{"formula": "beta-HgB4O7", "case": "neutral point defect V_O (site 1 of 4), 48-site supercell", "xc": "DFT (PBEsol)", "remark": "doubtful", "total spin moment ms of the cell [Bohr magnetons]": 0.245, "maximum spin magnetic moment on a single atom [Bohr magnetons]": 0.107}
{"formula": "wolframite-type MgWO4", "sg": "#13", "case": "point defect Mn_Mg, site fraction 1/4", "expt.": "undoped MgWO4 (P2/c): band gap = 4.95 eV (77 K, excitation threshold of thermally stimulated luminescence)", "xc": "HSE06 hybrid DFT", "theoretical widest band gap in the vicinity of the Fermi level [eV]": 3.322, "theoretical E_LUMO − E_HOMO [eV]": 3.322, "total spin moment ms of the cell [Bohr magnetons]": 5}